First-principles data

CsPH₂ (Imm2); evGW0@r2SCAN; theoretical band gap: 4.34 eV
YNi3Cu2 (P6/mmm); PBEsol+DMFT; theoretical band gap: 0.00 eV
Sr₂Si₃Al₅ (P4̄m2); PET-MAD-S 1.6 (machine-learned potential); elastic constant C44: 35.56 GPa; Poisson's ratio (Hill average): 0.302; longitudinal speed of sound in a polycrystal: 5.757 km/s; transverse speed of sound in a polycrystal: 3.063 km/s; elastic Debye temperature: 369.9 K
scheelite hafnium germanate, -1.2% uniaxial strain along [100]; r2SCAN meta-GGA; volume: 10.3 Å³ per atom; vs measured: unstrained HfGeO4 (I41/a): volume = 10.34 Å³/atom (diffraction)